Formula  Symmetry  Case  Functional  Remark  Result  experiment
monoclinic InGaAlP3  Cm, monoclinic  -  RPBE+D3  -  hole mass (harmonic mean over directions) 0.266 m_e  -
DyTaO4  P2/c  -  r²SCAN  -  net moment 0.83 μB per atom  -
orthorhombic Ta2WMoSe8  Pmm2, orthorhombic  -  LDA  doubtful  density of states within about 0.4 eV of the Fermi level 0.470 states/eV per atom  -
WMoS4  -  sheet, +0.75% uniaxial strain in its plane, at right angles to a shortest lattice vector  GGA-PBE  -  energy relative to the unstrained cell 0.687 meV/atom; uniaxial stress, positive in tension 0.963 N/m  -
monoclinic Mg2CdZn3O6  Cm, monoclinic  -  GGA-PBEsol  doubtful  mean electronic relative permittivity 4.511; long-wavelength refractive index (mean over directions) 2.124  -
hexagonal MgCo6P4  P-6m2, hexagonal  -  GGA-PBEsol  -  density of states within about 0.4 eV of the Fermi level 0.562 states/eV per atom  -
trigonal MoSeS  P-3m1, trigonal  (0001)-plane biaxial strain: +3.6%, cell clamped out of plane  PBE+D3(BJ)  -  energy relative to the unstrained cell 34.41 meV/atom; mean in-plane stress, positive in tension 7.915 GPa  -
hexagonal BePbN2  P-6m2, hexagonal  -  PBE+D3(BJ)  -  density 7.022 g/cm³; mean distance to the nearest neighbour 1.995 Å; lattice constant a 3.455 Å; lattice constant c 5.586 Å; mean distance from the Pb site to its 3 nearest neighbours 1.995 Å  -
SrSiCS  -  two-dimensional crystal  WC  doubtful  work function 5.01 eV  -
TiMoS2Se2  P3m1  -  GFN1-xTB (tight binding)  doubtful: it relaxed to a cell whose proportions differ from the given one's by over 8%  density of states within about 0.4 eV of the Fermi level 0.470 states/eV per atom  -
Al8Se5S3  P3m1  -  PBE+D3(BJ)  -  hole mass (harmonic mean over directions) 0.499 m_e  -
Pd5InAs  P4/mmm  +2% biaxial strain in the (001) plane  MACE-MPA-0 (machine-learned potential)  -  volume 17.0 Å³ per atom  -
rhombohedral NbMo  R-3m, rhombohedral  -  GGA-PBE  -  density of states within about 0.2 eV of the Fermi level 0.918 states/eV per atom; mean Fermi velocity 5.798 10⁵ m/s; energy relative to the P2/m structure 323.4 meV/atom  -
orthorhombic ordered TaSi1.5Ge0.5  Amm2, orthorhombic  -  AM05  -  energy of formation -0.47 eV per atom  -
trigonal Pt3TeSe5  P3m1, trigonal  biaxially strained by +4.5% in the (0001) plane  GGA-PBE  doubtful: the average over energy may be far from the value at the Fermi level itself, and can even change the other way  density of states within about 0.2 eV of the Fermi level 0.285 states/eV per atom  -
monoclinic ordered Cd0.75Zn0.25O  C2/m, monoclinic  -  HSE  -  computed band gap 1.02 eV  Cd0.75Zn0.25O (alloy, Fm-3m): optical gap = 2.8 eV
TiGeC2  P63mc  +1.6% biaxial strain in the (0001) plane, other dimensions held  LDA  -  mean distance to the nearest neighbour 2.005 Å; shortest distance from C to its first shell of neighbours 1.998 Å; longest distance from C to its first shell of neighbours 2.050 Å  -
hexagonal VSi2  -  biaxially strained by -3% in the (10-10) plane  LDA  -  volume 11.6 Å³ per atom  unstrained VSi2 (P6422): volume = 12.82 Å³/atom (diffraction)
hexagonal ordered Mg0.5Zn0.5Se  P63mc, hexagonal  biaxially strained by +1.2% in the (0001) plane  PET-MAD-S 1.6 (machine-learned potential)  -  energy relative to the unstrained cell 2.183 meV/atom; mean in-plane stress, positive in tension 1.170 GPa  -
Hf3SnO8  P2/m  at 3 GPa  PBE0@PBE  -  computed smallest direct gap 5.598 eV  -
orthorhombic Sr2TiSnO6  Pmm2, orthorhombic  at 7.5 gigapascals  r2SCAN+D3(BJ)-ATM  doubtful  mean electron mass 0.76 electron masses  -
tetragonal SiMoTa2O8  P-4m2, tetragonal  -  GGA-PBE  doubtful  density of states within about 0.4 eV of the Fermi level 0.421 states/eV per atom; spin polarisation near the Fermi level 15.92 %  -
tetragonal Ba2TiRuO6  P4/mmm, tetragonal  biaxially strained by +1.5% in the (100) plane  HSE  doubtful  largest spin moment on one atom 0.090 μB  -
orthorhombic GaAl5As6  Pmm2, orthorhombic  uniaxial strain ∥ [010]: -1%  LDA  -  hole mass (harmonic mean over directions) 0.200 m_e  -